Computed values

At the rMS-RPBEl level, CaLaCd (I4mm) shows an E_form of -0.21 eV atom⁻¹.

According to optB86b-vdW, MoNb6Au (Amm2) has a density of states within about 0.2 eV of the Fermi energy of 0.856 states/eV per atom.

At the AM05 level, cubic Bi₄Ag₃La₃ (I4̄3d) (remark: doubtful: it includes the strain energy of another functional's geometry) shows an E_form of -0.67 eV atom⁻¹.

At the PBEsol level, cubic Zn₇Ni (Fm3̄m) shows a mean atomic volume of 13.1 Å^3/atom.

At the HSE06+D3 level, triclinic C₂ClNO (P1̄) shows a mean atomic volume of 18.7 Å^3/atom.

According to MACE-MPA-0 (machine-learned potential), Hf4NiPd7Pb4 (P-43m) has a mean atomic volume of 18.5 Å^3/atom.

At the vdW-DF-C09 level, tetragonal Cu₂CoSc₃ (P4/mmm) shows a calculated VBM–CBM gap of 0.00 eV.

As measured, unstrained Al4CO4 (orthorhombic) has a refractive index of 2.01 (at 589 nm, greatest principal value). At the G0W0+BSE level, orthorhombic Al₄CO₄ (Cmc2₁) ((001)-plane biaxial strain: +1%) shows a n_BSE(589 nm) of 1.856.

At the HSE06 level, tetragonal Hg₂Cd₃S₄Se (I4̄m2) shows an E_form of -0.55 eV atom⁻¹.

At the rigid-ion Morse (force field) level, orthorhombic Ti₂SrBaO₆ (Pmm2) (remark: doubtful) shows a lowest Γ-point phonon frequency excluding acoustic modes (imaginary reported as negative) of 113.4 cm^-1.

Measurements on AlBiCl6 (P21/c) find a volume of 29.79 Å³/atom (diffraction). According to PBEsol, rhombohedral AlBiCl₆ (R3̄) has a mean atomic volume of 24.0 Å^3/atom.

At the PET-OMAD-S (machine-learned potential) level, wollastonite-type CaGeO₃ ((001)-plane biaxial strain: +2.4%) shows a strain energy per atom of 8.018 meV/atom and a mean in-plane stress σ∥ (positive = tensile) of 3.622 GPa.

Experiment gives HgSrGeSe4 (Ama2) at ambient pressure a band gap of 2.42 eV (powder). At the r2SCAN0 level, orthorhombic HgSrGeSe₄ (Ama2) (at a pressure of 3 GPa) shows a calculated lowest direct bandgap of 2.792 eV.

At the r2SCAN+SOC level, orthorhombic TaZrMg₂N₄ (Imma) (Imma chemical order, 46% hetero-pairs) shows a density of states within about 0.4 eV of the Fermi energy of 0.208 states/eV per atom.

At the r²SCAN level, hexagonal GaNiZr₄N₂ (P6̄m2) ((0001)-plane biaxial strain: -1.5%) shows a density of states within about 0.2 eV of the Fermi energy of 0.666 states/eV per atom, a strain energy per atom of 5.314 meV/atom and a mean in-plane stress σ∥ (positive = tensile) of -4.087 GPa.

According to MACE-MPA-0 (machine-learned potential), tetragonal Al₄Hf₂Y (I4/mmm) (remark: without LO-TO splitting) has a highest Γ-point phonon frequency of 320 cm^-1.